Simulation summary

Pt–Ir–Pt(111) under −1% strain was studied in PBE, where its lowest second-layer exchange energy equals 0.29 eV, its overpotential for O₂ reduction equals 0.755 V, its hydrogen evolution reaction (HER) overpotential equals 0.25 V and its dissolution potential U_diss equals 1.36 V.
CuGaSe2, doped with 10^19 cm⁻³ Mg, grown at 400 °C with anion share 1 and copper share 1 was studied in r2SCAN, where its thermal ionisation energy of the acceptor equals 0.0408 eV and its log10 of the compensating charge concentration in cm⁻³ equals 17.38.
Al2USi2 (P-3m1) was studied in r2SCAN meta-GGA, where its ρ equals 5.74 g cm⁻³, its atomisation energy per atom equals 4.62 eV atom⁻¹ and its D(EF) equals 0.516 per eV per atom.
Within r2SCAN+rVV10, the (0001) AcSBr surface (P6_3mc) is found to have a surface formation energy of 0.13 J/m².
the (111) Rh3NiAs2 surface (P-4m2) was studied in RPBE, where its H adsorption energy (RPBE) equals -0.60 eV, its energy of adsorption of CH3 (GGA-RPBE) equals 0.71 eV and its RPBE adsorption energy difference ΔE_H − ΔE_CH3 equals -1.32 eV.
Within r2SCAN meta-GGA, Th3RhIr2Sn3 (P-6) is found to have a net magnetic moment μ of 0.00 μ_B/atom.
Within band alignment in G0W0 (on r2SCAN's bands), the (0001) AlGeSe surface (R-3m) is found to have a G0W0 electron affinity of the most stable surface of 3.56 eV.
Ca2BaKSb2F (I4mm) was studied in r2SCAN meta-GGA, where its volume equals 30.8 Å3/atom.
RuBa2 (Fm-3m) was studied in DFT (PBE), where its E_f equals 0.44 eV atom⁻¹.
Within r2SCAN meta-GGA, ZnCd3 (P6_3/mmc) is found to have an E_f of 0.06 eV atom⁻¹.
Pd3Ag/Pt(111) (ε = −1.5%, T = 120 °C) was studied in RPBE harmonic vibrations, where its ν(M–CO) of atop CO equals 444 cm^-1 and its ν(C–O) of atop CO equals 2052 cm^-1.
Within r2SCAN+U, Sr2MnFeO6 (Fm-3m) is found to have a largest atomic magnetic moment of 3.60 μ_B, a saturation magnetisation μ_0M_s of 0.78 T, an absolute DOS spin polarization at EF of 22 % and an energetic preference for ferromagnetism over the lowest-lying alternative ordering of 38 meV per magnetic atom.
SrSnF4 (P4/nmm) was studied in r2SCAN+rVV10, where its ρ equals 5.10 g cm⁻³, its energy above the lowest-energy combination of other phases equals 15 meV per atom and its atomisation energy per atom equals 4.85 eV atom⁻¹.
Within r2SCAN meta-GGA, the (001) Pd2YSr surface (Pmmn) is found to have a surface formation energy of 0.37 J/m².
Within r2SCAN+rVV10, RbLiS (P4/nmm) is found to have an E_f of -1.41 eV atom⁻¹.
When AlLiK2F6 (R-3m) is measured, the volume is 12.56 Å³/atom (diffraction). Within r2SCAN meta-GGA, 12R-AlLiK2F6 is found to have a volume of 12.4 Å3/atom.